Simulation summary

When CdTi2GeO6 in R3 is calculated with DFT (PBE), the formation energy is -2.2 eV per atom. When Sn3S5Se in P3m1 is calculated with DFT-LDA, the hole mass (harmonic mean over directions) is 0.539 m_e. We ran DFT (r2SCAN) on niobium monoarsenide in I41md and found that its shear modulus (Hill average) is 93.75 GPa, its Young's modulus (Hill average) is 237.9 GPa, its elastic constant C11 is 288.2 GPa, its elastic constant C12 is 142.6 GPa, its elastic constant C13 is 116.0 GPa and its elastic constant C33 is 233.0 GPa. We ran PBE+D3 on GeSi2N4 in Pm and found that its mean electron effective mass is 0.44 electron masses. We ran DFT (PBE) on GeBiSbS4 in I-4m2 and found that its lowest optical phonon at the zone centre (negative if imaginary) is -160.7 cm⁻¹. We ran SevenNet-l3i5 (machine-learned potential) on Si5C7 in Cm (biaxially strained by -0.5% in the (010) plane) and found that its volume is 11 Å³ per atom. We ran PET-OMAD-S (machine-learned potential) on Tl2BiSbS4 in C2/m (remark: without LO-TO splitting) and found that its highest zone-center phonon frequency is 238 cm⁻¹. When AgCu6In5 in P3m1 is calculated with DFT (PBEsol), the volume is 17 Å³ per atom. When YHf2Nb in Pmm2 is calculated with DFT (PBE), the density is 9.666 g/cm³, the mean distance to the nearest neighbour is 3.072 Å, the lattice constant a is 3.180 Å, the lattice constant b is 5.079 Å, the lattice constant c is 5.731 Å and the mean distance from the Nb site to its 12 nearest neighbours is 3.178 Å. We ran DFT (PBE) on LiZnC12 in P6/mmm (biaxially strained by +1.6% in the (11-20) plane) and found that its strain normal to the (11-20) plane is -0.251 %. When MoWRh3Co3 in P-4m2 is calculated with SevenNet-0 (machine-learned potential), the shear modulus (Hill average) is 44.33 GPa, the Young's modulus (Hill average) is 124.8 GPa, the elastic constant C11 is 247.6 GPa, the elastic constant C12 is 223.4 GPa, the elastic constant C13 is 202.0 GPa and the elastic constant C33 is 264.0 GPa. When SnSe in Cmcm (-1% uniaxial strain along [100]) is calculated with rVV10 (remark: without LO-TO splitting), the highest zone-center phonon frequency is 154 cm⁻¹. When ordered In0.125Al0.875N in P3m1 is calculated with revPBE, the computed band gap is 1.6 eV. When Eu2CdB6O12 in R-3 is calculated with PBE+U, the volume is 12 Å³ per atom. When TaVRh2 in P4/mmm is calculated with DFT (PBE), the density of states within about 0.2 eV of the Fermi level is 0.924 states/eV per atom and the mean Fermi velocity is 3.940 10⁵ m/s. When antifluorite dipotassium selenide (biaxially strained by +3% in the (001) plane) is calculated with DFT (r2SCAN), the mean electron effective mass is 0.34 electron masses. When InGa3O6 in Cm (-3% uniaxial strain along [100]) is calculated with vdW-DF2, the mean electron effective mass is 0.16 electron masses. We ran DFT (PBEsol) on ScIn2GaO6 in R3 (biaxially strained by +1.5% in the (0001) plane) and found that its volume is 12 Å³ per atom. When Fe2Pt in P-3m1 is calculated with DFT (PBEsol), the net magnetic moment is 1.9 μB per atom. When Ta2W2MoN5 in C2 (at 4 GPa) is calculated with DFT (PBEsol), the lattice constant a is 6.384 Å, the lattice constant b is 4.971 Å, the lattice constant c is 6.411 Å, the density is 14.62 g/cm³, the mean distance to the nearest neighbour is 2.170 Å and the shortest distance from N to its first shell of neighbours is 2.164 Å. We ran DFT (PBE) on Nb2CN in C2/m (biaxially strained by -3% in the (001) plane) and found that its density of states within about 0.4 eV of the Fermi level is 0.410 states/eV per atom, its energy relative to the unstrained cell is 39.96 meV/atom and its mean in-plane stress, positive in tension is -20.49 GPa. When MoAs in I41md (+0.5% biaxial strain in the (001) plane) is calculated with PET-OMAD-S (machine-learned potential), the volume is 16 Å³ per atom. We ran hybrid DFT (HSE06) on Li5PS4Cl2 in Amm2 (uniaxial strain ε = +0.75% along [010]) and found that its computed band gap is 4.0 eV. When ordered Hf0.25Ti0.75O2 in C222 (uniaxial strain ε = +0.75% along [100]) is calculated with DFT-LDA, the energy relative to the unstrained cell is 0.323 meV/atom and the uniaxial stress, positive in tension is 1.193 GPa. When a sheet of InSbTe3 (on the lattice of BiSbTe3) is calculated with DFT (PBEsol) (remark: doubtful), the ionization potential is 5.0 eV. When WTe2 in R3m is calculated with rVV10, the elastic constant C33 is 45.66 GPa and the elastic constant C44 is 14.37 GPa. When YBiAl2O6 in R32 is calculated with DFT (r2SCAN), the formation energy is -2.9 eV per atom. We ran revPBE on Ni3Cu5 in P2/m (biaxially strained by -0.75% in the (010) plane) and found that its volume is 12 Å³ per atom. Experimentally, NiAl (Pm-3m) has a volume of 11.96 Å³/atom (diffraction). When CsCl-type nickel monoaluminide is calculated with SevenNet-l3i5 (machine-learned potential), the volume is 12 Å³ per atom. When WReS2Se2 in P3m1 is calculated with PBE+D3(BJ), the density of states within about 0.4 eV of the Fermi level is 0.443 states/eV per atom, the spin polarisation near the Fermi level is 8.24 % and the largest spin moment on one atom is 0.362 μB. When D022 titanium trialuminide is calculated with DFT-LDA, the volume is 15 Å³ per atom. When Fe2Pt3Ni3 in Pmmm is calculated with rev-vdW-DF2 (remark: doubtful: it includes the strain energy of another functional's geometry), the formation energy is -0.2 eV per atom.